Simulation summary

Ba2Ag6In (space group P-3m1) / DFT (r2SCAN) / EFG tensor eigenvalue Vzz for In: 5.27 ×10²¹ V/m² / electric field gradient asymmetry η at the indium nucleus: 0.00 / magnitude of CQ(In): 98.3 MHz / highest NQR transition frequency for In: 16.4 MHz
copper manganese thorium oxide Cu₃Mn₄ThO₁₂ (space group #204) / r2SCAN+U / atomic volume: 10.0 Å³ per atom; vs experimental value: volume = 9.96 Å³/atom (diffraction)